First-principles data

[r2SCAN+rVV10] GaCdSbS in #31: bulk modulus K = 58 GPa
[r2SCAN] Tl3TaO4 in Imm2: optical dielectric constant = 4.59, lowest optical phonon frequency at Γ = 24 cm-1, maximum phonon frequency ω_max at Γ (with NAC) = 848 cm-1
[r2SCAN] RbAs in #19: phonon thermal conductivity κ_ph in the direction where it is highest, from the Boltzmann equation with r2SCAN at 300 K = 0.76 W/(m·K)
[r2SCAN] In6S7 in #11: r2SCAN-BTE κ_l ∥ a at 300 K = 0.56 W/(m·K), r2SCAN lattice thermal conductivity κ_L in the b direction at 300 K from the phonon Boltzmann equation = 1.03 W/(m·K), r2SCAN BTE lattice thermal conductivity along c at 300 K = 0.44 W/(m·K), mean free path above which phonons carry half of the heat at 300 K (Boltzmann transport, r²SCAN) = 2.9 nm, lattice contribution to the thermal conductivity at 300 K (directional average, single isotope per element, r2SCAN + BTE) = 0.68 W/(m·K), fractional four-phonon contribution to the inverse lifetime of heat-carrying phonons at 300 K from Boltzmann transport theory at the r2SCAN level = 17.0 %
[anisotropic Eliashberg theory in r2SCAN] C40 NbSi2: superconducting transition temperature from anisotropic Eliashberg theory in r2SCAN, including any correction for spin-orbit coupling = 0.2 K
[r2SCAN+rVV10] MgCsP in #129: volume = 28 Å^3/atom
[PBEsol] Pt6FeTa in #123: phonon-limited resistivity along the most conductive direction at 300 K = 19.06 μΩ cm, mean spin polarization of the phonon-limited electrical conductivity = 31 %, unsigned mean current spin polarisation with phonon scattering alone = 31 %, phonon-limited current spin polarization P, maximized over direction = 47 %
[r2SCAN+rVV10] ordered DyOI0.5Br0.5 in #99: volume = 22 Å^3/atom
[HSE06 with spin-orbit coupling] N in P42/mnm: HSE06 spin-splitting energy ΔE at the CBM = 0.000 meV, bandgap calculated using HSE06 with SOC = 9.18 eV, VB-edge spin splitting Δ_v from HSE06 = 0.000 meV, linear spin-splitting coefficient at the valence band maximum (HSE06) = 0.00 eV Å, HSE06 linear spin-splitting constant α_CBM = 0.00 eV Å, difference between the minimum direct gap and the fundamental gap (HSE06+SOC) = 0.21 eV [observed: N2 (Pa-3): optical gap 8.5 eV (film, 6 K, VUV absorption)]
[derived from displacements and Berry phases for the dielectric response (r2SCAN+U)] SrNi4O8 in R-3m: lowest polar phonon frequency = 93 cm-1
[r2SCAN] Ir6Ba7O19 in #12: bulk modulus K = 113 GPa
[AMSET (on HSE06's bands)] CsBeSbSe3 in Cmc21: electron mobility in the photodiode = 34.0 cm2/V·s, μ_h (photodiode) = 7.1 cm2/V·s